{"compound": "AlGaTa6", "space_group": "P-6m2", "method": "r²SCAN", "atomic volume [Å^3/atom]": 17.4}
{"compound": "GaTi4C2Se", "space_group": "P-6m2", "method": "GGA-PBEsol", "atomic volume [Å^3/atom]": 13.2}
{"compound": "molybdenum trichloride", "space_group": "Pm-3m", "system": "at p = 1 GPa", "experiment": "MoCl3 (C2/c) at ambient pressure: volume = 22.32 Å³/atom (diffraction)", "method": "PET-OMAD-S (machine-learned potential)", "atomic volume [Å^3/atom]": 25.9}
{"compound": "CuAuO", "space_group": "Cmcm", "method": "MACE-MPA-0 (machine-learned potential)", "remark": "doubtful: it relaxed to a cell whose proportions differ from the given one's by over 8%", "atomic volume [Å^3/atom]": 16.0}
{"compound": "In2B3N5", "space_group": "I-4m2", "system": "at p = 4 GPa", "method": "PET-OMat-S (machine-learned potential)", "atomic volume [Å^3/atom]": 9.1}
{"compound": "CuPtBa2Sb2", "space_group": "P-6m2", "system": "(0001) plane strained biaxially by -1.5%", "method": "GGA-PBEsol", "atomic volume [Å^3/atom]": 28.1}
{"compound": "Ag4Cu5", "space_group": "I4/mmm", "method": "MACE-MPA-0 (machine-learned potential)", "atomic volume [Å^3/atom]": 14.7}
{"compound": "AgAu", "space_group": "P21/m", "method": "EAM (force field)", "atomic volume [Å^3/atom]": 16.9}
{"compound": "Zn3SiS2F6", "space_group": "P-3m1", "method": "SevenNet-l3i5+D3(BJ) (machine-learned potential)", "atomic volume [Å^3/atom]": 16.6}
{"compound": "TiIn2CoO6", "space_group": "R3", "method": "CHGNet 0.3.0 (machine-learned potential)", "atomic volume [Å^3/atom]": 11.9}
{"compound": "Zn2HgSSe2", "space_group": "Cmc21", "method": "MACE-MPA-0 (machine-learned potential)", "atomic volume [Å^3/atom]": 24.6}
{"compound": "RuNaCs2C6N6", "space_group": "Fm-3m", "method": "SevenNet-0 (machine-learned potential)", "atomic volume [Å^3/atom]": 23.0}